Computed values

| compound | space group | system | observed | functional | remark | result |
|---|---|---|---|---|---|---|
| hexagonal PtPb | - | - | volume = 21.49 Å³/atom (diffraction) | r2SCAN | - | volume 22.3 Å³/atom |
| ordered Ba0.5Sr0.5Mg2Bi2 | P-3m1 | -1.2% uniaxial strain along [1-100] | - | PBE | - | mean transverse strain 0.311 % |
| SnPt2S6 | P-3m1 | - | - | PBE+D3(BJ) | - | elastic constant C33 32.71 GPa; elastic constant C44 20.60 GPa |
| α-Si3N4 | P31c | at 6 GPa | Si3N4 (P31c) at ambient pressure: optical gap = 5.6 eV (powder, diffuse reflectance edge) | r2SCAN | - | computed band gap 5.29 eV |
| Cs-I | - | - | shear modulus = 0.65 GPa (bcc, 298 K), Young's modulus = 1.72 GPa (bcc), C11 = 2.47 GPa (bcc), C12 = 2.06 GPa (cubic, single crystal, 78 K) | PBEsol | - | density of states within about 0.2 eV of the Fermi level 1.277 states/eV per atom; mean Fermi velocity 5.315 10⁵ m/s; shear modulus (Hill average) 0.69 GPa; Young's modulus (Hill average) 1.87 GPa; elastic constant C11 2.34 GPa; elastic constant C12 1.93 GPa |
| LiGaC | P63/mmc | - | - | PBEsol+D3(BJ) | - | electron effective mass 0.27 m_e |
| ordered Hg0.5Zn0.5Te | P3m1 | - | - | LDA | - | formation energy -0.26 eV/atom |
| Sr2TiNbO6 | P4/mmm | -3% biaxial strain in the (001) plane | - | r2SCAN | - | strain normal to the (001) plane 1.751 % |
| Fe2P-type BaCl2 | - | - | - | PBEsol | - | elastic constant C33 54.47 GPa; elastic constant C44 17.46 GPa |
| PtCu3 | Pm-3m | - | - | SevenNet-l3i5 (machine-learned potential) | - | shear modulus (Hill average) 60.15 GPa; Young's modulus (Hill average) 161.3 GPa; elastic constant C11 216.6 GPa; elastic constant C12 145.2 GPa; elastic constant C44 85.37 GPa; Poisson's ratio (Hill average) 0.341 |
| Ge3SiO8 | P2/m | +0.8% biaxial strain in the (010) plane | - | PBE+D3(BJ) | - | hole mass (harmonic mean over directions) 1.313 m_e |
| ordered InP0.5Sb0.5 | P3m1 | +1% uniaxial strain along [0001] | - | SevenNet-l3i5 (machine-learned potential) | - | energy relative to the unstrained cell 0.654 meV/atom; uniaxial stress, positive in tension 0.665 GPa |
| BiSbSe2Te | R3m | - | - | LDA | - | volume 28.2 Å³/atom |
| Ti3Pd4NiSi8 | Pm | -1% uniaxial strain along [100] | - | PET-OMat-S (machine-learned potential) | - | volume 14.6 Å³/atom |
| PTaO4 | Cmcm | - | - | SevenNet-0 (machine-learned potential) | - | volume 11.3 Å³/atom |
| LiOH | P4/nmm | +0.75% uniaxial strain along [100] | - | MACE-MPA-0+D3(BJ) (machine-learned potential) | - | energy relative to the unstrained cell 0.073 meV/atom; uniaxial stress, positive in tension 0.362 GPa |
| WS2 | - | two-dimensional crystal, +4.5% uniaxial strain along a shortest lattice vector, other dimensions held | - | LDA | - | electron affinity 4.46 eV |
| In2S3 | - | sheet | - | LDA | without LO-TO splitting | highest zone-center phonon 298 cm-1 |
| ordered Hf0.5Ti0.5O | P-6 | - | - | SevenNet-l3i5 (machine-learned potential) | - | shear modulus (Hill average) 99.35 GPa; Young's modulus (Hill average) 258.8 GPa; elastic constant C11 304.3 GPa; elastic constant C12 160.0 GPa; elastic constant C13 150.8 GPa; elastic constant C33 456.5 GPa |
| LiNbO3 | C2/m | +1% uniaxial strain along [010], other dimensions held | - | PBEsol | - | mean distance to the nearest neighbour 1.965 Å; shortest distance from Li to its first shell of neighbours 2.027 Å; longest distance from Li to its first shell of neighbours 2.082 Å |
| CaSnSe2Te | - | two-dimensional crystal | - | optB86b-vdW | doubtful | work function 5.52 eV |
| ordered Sn1.5Ge0.5SiN4 | Pm | at 4 GPa | - | HSE06@PBE | - | computed smallest direct gap 2.666 eV |
| CdGeSb2Te5 | P3m1 | -1% biaxial strain in the (0001) plane | - | rev-vdW-DF2 | - | energy relative to the unstrained cell 1.339 meV/atom; mean in-plane stress, positive in tension -0.712 GPa |
| MgV2O4 | Imma | - | - | PBEsol | - | magnetic moment 0.57 μB/atom |
| Ca2In | Pnma | - | volume = 32.53 Å³/atom (diffraction) | r2SCAN | - | volume 32.2 Å³/atom |
| HfTiSi2 | P21/m | +1.2% biaxial strain in the (001) plane | - | PBEsol | - | volume 15.9 Å³/atom |
| PtSTe | P-6m2 | - | - | PBE+D3(BJ) | - | volume 20.5 Å³/atom |
| Ag2PtF6 | P-3m1 | - | - | PBE | - | formation energy -1.20 eV/atom |
| Sb2RuAlO6 | C2/m | at 12 GPa | - | PBEsol | - | longest distance from Al to its first shell of neighbours 1.914 Å; change in volume -6.833 % |
| Ru2Rh | C2/c | - | - | optB88-vdW | - | volume 14.0 Å³/atom |
| TaP | P-6m2 | - | - | PET-OMat-S (machine-learned potential) | - | volume 15.9 Å³/atom |
| TiTaRu2 | P4/mmm | at 2 GPa | - | r2SCAN | without LO-TO splitting | highest zone-center phonon 275 cm-1 |